Calculated properties

orthorhombic Cs2RbVTe3Se (Pmn2_1)
functional: HSE06
calculated band gap: 1.7 eV

monoclinic Cs2Cd7SnSe10 (C2/c)
functional: HSE06
calculated band gap: 1.8 eV

monoclinic GeSi2O6 (C2)
functional: evGW0
calculated band gap: 8.4 eV

rhombohedral NdCr(BO3)2 (R-3)
functional: r2SCAN
remark: 4f levels left out
calculated band gap: 3.2 eV

monoclinic RaPbDyTaO6 (P2_1/c)
functional: HSE06
remark: 4f levels left out
calculated band gap: 4.9 eV

monoclinic ZnCo2O4 (zinc cobaltite) (P2/m)
functional: HSE06
calculated band gap: 3.0 eV
expt.: ZnCo2O4 (Fd-3m): band gap 1.3 eV (film, x-ray photoemission and absorption with optical spectroscopy)

triclinic PF3·2HF (P1)
functional: HSE06
calculated band gap: 7.6 eV

tetragonal LaZnSbO (P4/nmm)
functional: HSE06
calculated band gap: 0.6 eV

Cs2PbSi (I41/a)
functional: DD-r2SCANH with spin-orbit coupling
calculated band gap: 1.4 eV

Sc2SiS (R-3m)
functional: r2SCAN
calculated band gap: 0.0 eV

triclinic (C2H6)(CH4)(AsClF2)·2HF (P1)
functional: r2SCAN+rVV10
calculated band gap: 5.0 eV

monoclinic KFeS2 (potassium iron disulfide) (P2_1/c)
functional: HSE06
calculated band gap: 2.5 eV
expt.: KFeS2 (C2/c): band gap 0.35 eV

TlAl2As3 (Cc)
functional: HSE06
calculated band gap: 1.4 eV

cubic TiVC2 (Fd-3m)
functional: r2SCAN
calculated band gap: 0.0 eV

orthorhombic BeGeN2 (Pna2_1)
functional: HSE06
calculated band gap: 5.1 eV
expt.: BeGeN2 (Pmc21): band gap 4.9 eV (powder, diffuse reflectance)

tetragonal TiNiPd2 (P4/mmm)
functional: r2SCAN
calculated band gap: 0.0 eV